Calculated properties

Compound	Symmetry	Case	observed	Theory	Remark	Result
W2S3Te	Imm2	-	-	DFT (LDA)	-	calculated direct gap Eg,dir 0.823 eV
Chevrel phase Mo6FeSe8	-	-	-	MACE-MPA-0 (machine-learned potential)	-	formation enthalpy -0.4 eV/atom
GeSiO4	Cmmm	biaxial ε∥ = -1%, (100) plane	-	rigid-ion Morse (force field)	-	strain energy 3.244 meV per atom; average of the two in-plane principal stresses (tension taken as positive) -5.944 GPa
Ni2In-type FeNiGe	-	biaxial ε∥ = +0.8%, (11-20) plane	-	DFT (LDA)	doubtful	strain energy 1.255 meV per atom; average of the two in-plane principal stresses (tension taken as positive) 2.118 GPa
WVO4	Cmmm	-	-	PET-OMat-S (machine-learned potential)	doubtful: it relaxed to a cell whose proportions differ from the given one's by over 8%; without LO-TO splitting	ω_max(Γ) 823 cm^-1
beta-Li3AsO4	-	-1.2% [001] uniaxial strain	-	PET-OMAD-S (machine-learned potential)	-	V/N 10 Å³ per atom
TaNbC	P3m1	P3m1 configuration, 33% heteroatomic pairs	-	DFT (r2SCAN)	-	formation enthalpy -0.7 eV/atom
Ta2O5	Pmmn	+1.5% uniaxial strain along [010], other dimensions held	unstrained Ta2O5 (Amm2): band gap 4.0 eV (powder, diffuse reflectance)	HSE06@PBE	-	calculated direct gap Eg,dir 4.642 eV
MgO	-	+3% equibiaxial strain in (111), other strain components zero	unstrained MgO (Fm-3m): band gap 7.6 eV	HSE06@PBE	-	calculated direct gap Eg,dir 5.769 eV
AuGaF4	Cmmm	-	-	r2SCAN+D3(BJ)	-	formation enthalpy -2.0 eV/atom
Sn2S2SeTe	P3m1	-	-	rVV10	-	formation enthalpy -0.2 eV/atom
SnC3Si	R3m	external pressure of 4 GPa	-	MACE-MPA-0 (machine-learned potential)	-	V/N 12 Å³ per atom
MgZnTe2	Pmn2_1	-	-	SevenNet-0+D3(BJ) (machine-learned potential)	-	V/N 31 Å³ per atom
MgZn3S4	P-43m	-	Zn0.75Mg0.25S (alloy, P63mc): band gap 3.95 eV (film, 300 K, optical transmission)	HSE06@PBE	-	calculated direct gap Eg,dir 3.364 eV
V2Te3	R-3	at the lattice parameters of Cr2Te3	-	hybrid DFT (HSE06)	-	calculated energy band gap 0.0 eV
RuPdZn2	Pmm2	+0.5% biaxial strain in the (010) plane	-	DFT-PBEsol	-	electronic DOS in a window of about ±0.2 eV centered on the Fermi energy 0.715 states/eV per atom; avg. Fermi velocity vF 3.625 10⁵ m/s
MoVN2	Pmm2	-	-	SevenNet-l3i5 (machine-learned potential)	-	formation enthalpy -0.7 eV/atom
B20 CoSi	-	-1% [001] uniaxial strain	-	DFT-PBE	-	frequency of the lowest Γ-point optical mode (negative values denote imaginary frequencies) 189.9 cm^-1
NiIn4	Ccce	biaxial ε∥ = +1%, (001) plane	-	DFT-PBE	-	V/N 24 Å³ per atom
ZrTi7N4	Cm	+2% equibiaxial strain in (001), other strain components zero	-	DFT-PBEsol	-	electronic DOS in a window of about ±0.4 eV centered on the Fermi energy 0.545 states/eV per atom; strain energy 14.26 meV per atom; average of the two in-plane principal stresses (tension taken as positive) 9.013 GPa
Pb2ZrTiO6	Pmm2	-	-	DFT-PBE	-	mass per unit volume 7.492 g/cm³; average nearest-neighbor distance ⟨dNN⟩ 2.040 Å; cell length a 4.025 Å; cell length b 7.970 Å; average nearest-neighbor distance at the 12-coordinate Pb site 2.963 Å
GeSi2N4	R3m	+2.4% [1-100] uniaxial strain	-	DFT-PBE	-	cell length a 5.728 Å; cell length c 13.84 Å; mass per unit volume 4.754 g/cm³; average nearest-neighbor distance ⟨dNN⟩ 1.870 Å; minimum first-shell coordination distance d_min of N 1.818 Å; longest N bond length in the first coordination shell 2.016 Å
NiPdSi2	P21	+1.5% biaxial strain in the (100) plane	-	LAK	-	electronic DOS in a window of about ±0.2 eV centered on the Fermi energy 0.243 states/eV per atom
BaCaZr2O6	Imm2	-	-	DFT-PBEsol	doubtful: it includes the strain energy of another functional's geometry	energy difference ΔE with respect to the P4/mmm phase -52.87 meV per atom